compound, symmetry, case, functional, remark, result, experiment
Cs6S2ICl, P-6m2, -, SevenNet-l3i5 (machine-learned potential), without LO-TO splitting, ω_max(Γ) 223 1/cm, -
rhombohedral Sn4Ge3Si3, "R3m, no. 160", +5.4% shear strain between [11-20] and [0001], SevenNet-0 (machine-learned potential), -, E_strained − E_unstrained 2.256 meV per atom; σ_shear 0.542 GPa, -
Ni3S2, R32, -, LDA (VWN), -, DOS near E_F (about ±0.2 eV) 0.412 states/eV per atom, -
orthorhombic Al5InSb6, "C222, no. 21", "+3.6% uniaxial strain along [100], other dimensions held", PBEsol, -, average nearest-neighbor distance 2.715 Å; distance from aluminum to the closest atom in its first coordination shell 2.700 Å; distance from aluminum to the furthest atom in its first coordination sphere 2.718 Å, -
tetragonal NiCo2Fe, "P4/mmm, no. 123", -, PBE, doubtful, DOS near E_F (about ±0.2 eV) 0.903 states/eV per atom; Fermi velocity averaged over the Fermi surface 3.175 10⁵ m/s, -
trigonal InCuAg2, "P3m1, no. 156", -0.75% biaxial strain in the (0001) plane, PBEsol, -, a 2.953 Å; c 17.82 Å; mass density 9.726 g/cm^3; average nearest-neighbor distance 2.735 Å; distance from copper to the closest atom in its first coordination shell 2.475 Å; distance from copper to the furthest atom in its first coordination sphere 2.953 Å, -
fcc Ru, -, -, EAM (force field), -, atomic volume 14.3 Å³ per atom, Ru (P63/mmc): volume = 13.57 Å³/atom (diffraction)
rhombohedral ZrFe2CaO6, "R3, no. 146", -, LDA, -, magnetic moment per atom 0.00 μ_B/atom, -
WTe2, Pmn21, -, LDA, -, DOS near E_F (about ±0.4 eV) 0.288 states/eV per atom, -
monoclinic GeSi3, "P21/m, no. 11", at 4.5 GPa, PBE, -, atomic volume 20.1 Å³ per atom, -
SnSSe, -, sheet, PBEsol, -, directionally averaged hole effective mass (harmonic mean) 0.475 m0, -
trigonal InAuAgPd, "P3m1, no. 156", -, PET-OMat-S (machine-learned potential), -, incompressibility 88 GPa, -